Pt2Si [P-62m], (10-10) surface, 11.2 Å film by DFT (PBEsol) → density of electronic states g(E) within roughly 0.2 eV on either side of the Fermi level 0.269 states/eV per atom
Fe<sub>2</sub>O<sub>3</sub> (iron sesquioxide) [No. 167], (0001) surface, d<sub>slab</sub> = 4.4 Å by DFT (PBEsol) (remark: doubtful) → density of electronic states g(E) within roughly 0.2 eV on either side of the Fermi level 0.787 states/eV per atom, degree of spin polarisation around E<sub>F</sub> 29.27 %, largest local magnetic moment (spin contribution) 2.781 μB
L12 MnPt3 [Pm-3m] by r2SCAN+rVV10 → density of electronic states g(E) within roughly 0.2 eV on either side of the Fermi level 0.674 states/eV per atom, avg. Fermi velocity v<sub>F</sub> 4.938 10⁵ m/s, degree of spin polarisation around E<sub>F</sub> 23.28 %, largest local magnetic moment (spin contribution) 4.016 μB; vs lab value: ordered moment = 3.6 μB (for Mn, 77 K, neutron diffraction with magnetization)
K<sub>2</sub>Ge<sub>2</sub>CS(11-20) [No. 156], d<sub>slab</sub> = 5.2 Å by DFT (PBE) → density of electronic states g(E) within roughly 0.2 eV on either side of the Fermi level 0.225 states/eV per atom
NbP (niobium monophosphide) [No. 187] by DFT (PBEsol) (remark: doubtful) → density of electronic states g(E) within roughly 0.2 eV on either side of the Fermi level 0.275 states/eV per atom
Mn<sub>2</sub>CoNi intermetallic [No. 123], (110) surface, d<sub>slab</sub> = 6.1 Å by BLYP → density of electronic states g(E) within roughly 0.2 eV on either side of the Fermi level 1.121 states/eV per atom, degree of spin polarisation around E<sub>F</sub> 23.60 %, largest local magnetic moment (spin contribution) 3.446 μB
iron titanium sulfide (FeTi<sub>2</sub>S<sub>4</sub>) [No. 12], (001) surface, d<sub>slab</sub> = 15.0 Å by r2SCAN meta-GGA (remark: doubtful) → density of electronic states g(E) within roughly 0.2 eV on either side of the Fermi level 0.412 states/eV per atom
HfAl [P-6m2], (11-20) surface, 6.1 Å film by DFT (PBE) → density of electronic states g(E) within roughly 0.2 eV on either side of the Fermi level 0.559 states/eV per atom
ZrCd2 [I4/mmm], (110) surface, 4.4 Å film by DFT (PBEsol) → density of electronic states g(E) within roughly 0.2 eV on either side of the Fermi level 1.337 states/eV per atom
tetragonal CsO2 [I4/mmm], (001) surface, 17.9 Å film by PBE+D3(BJ) → density of electronic states g(E) within roughly 0.2 eV on either side of the Fermi level 2.187 states/eV per atom
LaCuAl<sub>3</sub> intermetallic [No. 107] by PBE+D3(BJ) → density of electronic states g(E) within roughly 0.2 eV on either side of the Fermi level 0.268 states/eV per atom
NbSe<sub>2</sub> (niobium(IV) selenide) [No. 194], two-dimensional structure, layer count 4 by PBE+D3(BJ) → density of electronic states g(E) within roughly 0.2 eV on either side of the Fermi level 0.866 states/eV per atom